First-principles data

At the DFT-PBEsol level, L12 TaCo3 [Pm-3m] (at 5 GPa) shows a cell volume per atom of 11.3 Å³ per atom. Experiment gives TaCo3 (Pm-3m) at ambient pressure a volume of 12.36 Å³/atom (diffraction).

According to DFT-PBEsol, Ga2AlSb3 [Pm] (uniaxial strain ε = +1% along [001]) has a calculated energy band gap of 0.26 eV.